1. NiRhAl2 [Imm2]: PBEsol average volume per atom 13 A^3/atom
2. AuCu3-type LuPd3: r2SCAN average volume per atom 17 A^3/atom [experiment: volume 16.35 Å³/atom (diffraction)]
3. Ti2Nb5 [C2/m]: PBEsol lowest optical phonon frequency at Γ (imaginary shown as negative) 79.16 cm-1
4. Sc2S3 [R-3m]: rev-vdW-DF2 E_onset (α = 10 μm⁻¹) 2.268 eV, R at 589 nm 33.52 %, refractive index at 589 nm 3.746, extinction coefficient at 589 nm 0.124, refractive index at 193 nm 1.578, extinction coefficient at 193 nm 1.507
5. Nb2SSeTe2 [P3m1], +1% (0001) biaxial strain: r²SCAN+rVV10 strain perpendicular to the (0001) plane -0.431 %
6. C22H19NOSe [P1], at 2 gigapascals: rVV10 (remark: doubtful: the cell isn't fully relaxed) lowest optical phonon frequency at Γ (imaginary shown as negative) 42.95 cm-1
7. FrCrS2 [R-3m], spins up-up-down-down: BLYP+U (remark: doubtful) ΔE relative to the FM-initialised state 51.28 meV per Cr atom
8. Hf2TiSiO8 [Cmm2], -3% (001) biaxial strain: PBEsol longest O bond length in the first coordination shell 2.075 angstrom, strain perpendicular to the (001) plane 1.996 %
9. ZrNbGaC [P3m1], ordered P3m1 structure with 33% unlike-atom pairs: HSE06 calculated band gap Eg 0.0 eV
10. BaAg2Si [R3m]: PBEsol electronic density of states near the Fermi level (within about 0.2 eV) 0.566 states/eV per atom, average band velocity magnitude at EF 4.259 10⁵ m/s
11. 2H-NbTe2 [P63/mmc]: rVV10 ΔHf -0.4 eV/atom
12. GaBAs2 [Pmc2_1]: r2SCAN calculated band gap Eg 0.5 eV